First-principles data

| Formula | Space group | Functional | Result | measured |
|---|---|---|---|---|
| MgMo3S4 | P-1, no. 2 | r²SCAN | bulk modulus K 93 GPa | - |
| Ruddlesden-Popper K3Co2F7 | - | r²SCAN | crystallographic density Dx 3.52 g/cm3; E_hull (compound itself excluded from the hull) -1 meV per atom; cohesive energy 4.19 eV per atom | - |
| KAs4O6(N3) | P6/mmm, no. 191 | diffusion Monte Carlo on cohesion (with LDA's fixed nodes) | DMC cohesive energy 4.09 eV per atom | - |
| beta-magnesium silicide | - | r2SCAN0 | computed Eg^dir 3.49 eV; crystallographic density Dx 2.01 g/cm3; E_hull (compound itself excluded from the hull) -92 meV per atom | smallest direct gap = 2.17 eV (roughly, at 77 K, by reflectivity), density = 2 g/cm³ (300 K, X-ray) |
| TiTaSi | Fmmm, no. 69 | r²SCAN | modulus of elasticity in shear 127.8 GPa; Young modulus 313 GPa | - |
| YCu3Cr4O12 | Im-3, no. 204 | r2SCAN+U | energy gain of the most stable altermagnetic configuration over the lowest non-altermagnetic one -25.1 meV per magnetic atom | - |
| TlCr3S5 | C2/m, no. 12 | r²SCAN | formation enthalpy -1.0 eV per atom | - |
| BaCdOSe | P6_3mc, no. 186 | r²SCAN | cell volume per atom 25 Å^3/atom | - |